DFT-HSE06 gives HgZnO2 [R-3m] a calculated band gap of 2.23 eV.
DFT-PBEsol predicts that Cd substituting for Au in AuCu [Pm-3m] (1 in 16) has a density of states within about 0.4 eV of the Fermi level of 0.283 states/eV per atom.
r2SCAN+rVV10 predicts that a (110)-oriented tetragonal Sc₃RhNi₂ surface [No. 123] (film thickness 8.9 Å) has a surface energy of 1.73 J/m².
DFT-HSE06 gives monoclinic Sr₅N₂S₂ [No. 12] a shortest distance between two atoms of 2.494 Å.
DFT-r2SCAN predicts that a (110) film of Ca3Ga4Si2 (about 8 Å thick (on the ordered crystal's own axes)) has a work function of 4.09 eV.
DFT-HSE06 gives a (100)-oriented monoclinic Ir₂Co surface [No. 12] (film thickness 18.6 Å) a density of states within about 0.2 eV of the Fermi level of 0.550 states/eV per atom, a spin polarisation near the Fermi level of -6.74 % and a largest spin moment on one atom of 2.376 μB.
HLE16 gives a (0001)-oriented trigonal BiF₃ surface [No. 165] (film thickness 10.7 Å) a calculated smallest direct gap of 5.927 eV.
DFT-HSE06 predicts that an Ir_Ge center in monoclinic Cu₂GeTe₃ [No. 8] (1-in-5 replacement) (remark: doubtful: it includes the strain energy of another functional's geometry) has a substitution energy of 1.02 eV.
PBEsol0 gives a neutral Hf vacancy in LaHfNO2 [I212121] (30-atom cell) (remark: doubtful: the moment doesn't fit the electron count, so bands are partly filled on this k-mesh) a calculated widest gap near the Fermi level of 1.945 eV, a calculated gap between filled and empty levels of 0.000 eV, a net spin moment of the cell of 3 μB and a largest spin moment on one atom of 1.032 μB. In the lab, undoped LaHfNO2 (Pnma) shows a band gap of 3.35 eV.
HISS predicts that the (100) surface of Ba2HfSe4 [I4/mmm] (7.7 Å film) has a calculated smallest direct gap of 2.142 eV.
rev-vdW-DF2 gives TaPd2Cu [P4/mmm] a density of states within about 0.2 eV of the Fermi level of 0.586 states/eV per atom and a mean Fermi velocity of 4.597 10⁵ m/s.
DFT-PBEsol gives tetragonal ordered Ta₀.₅Nb₀.₅Ru [No. 123] a density of states within about 0.4 eV of the Fermi level of 1.040 states/eV per atom and an energy of mixing from TaRu and NbRu in the P4/mmm structure of 0.096 meV/atom.